Computed values

According to r²SCAN, Na₂Nb₂Se₃Te (#156) has a mean electron effective mass of 0.58 m_e. At the PBEsol+DMFT level, HfTi₃C₃Si (#160) shows a largest lasting moment of a d shell in the paramagnet of 0.075 μB, a largest instantaneous moment of a d shell of 1.532 μB and a mass enhancement of the quasiparticles of 1.078. According to LDA, Co₃Ni (#166) (+1.5% biaxial strain parallel to (0001)) has a density of states within about 0.2 eV of the Fermi level of 1.200 states/eV per atom, a mean Fermi velocity of 2.811 10⁵ m/s, a spin polarisation near the Fermi level of -71.09 % and a largest spin moment on one atom of 1.566 μB. At the r²SCAN level, ScNb4 (C2/m) shows a volume of 19 Å³/atom. At the r²SCAN+D3(BJ)-ATM level, C₂₈H₁₂F₄N₄O₂S₂ (#2) (pressurized to 2 GPa) (remark: doubtful) shows a mean electron effective mass of 1.43 m_e. According to rev-vdW-DF2, cinnabar (mercuric sulfide) (+0.75% biaxial strain parallel to (112̄0)) has a volume of 25 Å³/atom. As measured, unstrained HgS (P3221) has a volume of 23.55 Å³/atom (diffraction). According to HSE06@PBE, Ba2YNbO6 (Fm-3m) (+0.8% biaxial strain in the (001) plane) has a calculated band gap of 4.8 eV. As measured, unstrained Ba2YNbO6 (Fm-3m) has a band gap of 3.8 eV (powder, diffuse reflectance). According to BLYP, CdTlSbS (#160) has a formation energy of -0.2 eV/atom.